DFT results

With HISS, we obtain for a 2D sheet of monoclinic HgPtCl6 (space group C2/m, No. 12) (3-layer-thick film) a calculated smallest direct gap of 3.177 eV.
Calculations on a 2D sheet of trigonal AgInP2Se6 (space group P-31c, No. 163) (2-layer-thick film) with HISS yield a calculated smallest direct gap of 2.330 eV and a hole effective mass m_h* harmonically averaged over directions of 0.579 mₑ.
Calculations on the (010) surface plane of monoclinic InGa2AsSb2 (space group Cm, No. 8) (4.3-Å-thick slab) with HSEsol yield a calculated smallest direct gap of 1.929 eV.
Calculations on the (100) surface plane of orthorhombic La2SnSe5 (space group Pbam, No. 55) (4.0-Å-thick slab) with HSE06 yield a calculated smallest direct gap of 1.664 eV.
With LDA, we obtain for monoclinic Ca6S5 (space group C2/m, No. 12) a calculated smallest direct gap of 0.296 eV.
Calculations on tetragonal Sr3Al2O6 (space group I4/mmm, No. 139) with r²SCAN yield a calculated smallest direct gap of 2.780 eV. Experiment gives Sr3Al2O6 (Pa-3) a band gap of 6.3 eV.
Calculations on orthorhombic Sr3SiCl2 (space group Immm, No. 71) with r2SCAN+D3(BJ) (remark: doubtful: the gap is so narrow that the bands may be crossed or inverted) yield a calculated smallest direct gap of 0.258 eV.
With WC, we obtain for MgCd2S3 (space group Immm) a calculated smallest direct gap of 0.634 eV.
With HSE06, we obtain for the (100) surface plane of orthorhombic Pb4SnTe5 (space group Immm, No. 71) (9.1-Å-thick slab) a calculated smallest direct gap of 1.230 eV. As measured, Pb0.8Sn0.2Te (alloy, Fm-3m) has a band gap of 0.21 eV (300 K, p-type, near-surface region, from extrapolation of capacitance curve, electrolyte capacitance-voltage).
Calculations on a 2D sheet of monoclinic WSSe (space group Pm, No. 6) (4-layer-thick film) with HSE06+D3(BJ) yield a calculated smallest direct gap of 1.930 eV and a hole effective mass m_h* harmonically averaged over directions of 0.758 mₑ. When WSSe (alloy, P63/mmc) is measured, the optical gap is 1.77 eV (1 layer, micro-photoluminescence peak).
With r²SCAN, we obtain for Pb2AuI7 (space group P-1) a calculated smallest direct gap of 1.220 eV.
Calculations on the (11-20) surface plane of hexagonal CaCdPH (space group P63mc, No. 186) (4.2-Å-thick slab) with HSE06 yield a calculated smallest direct gap of 2.928 eV.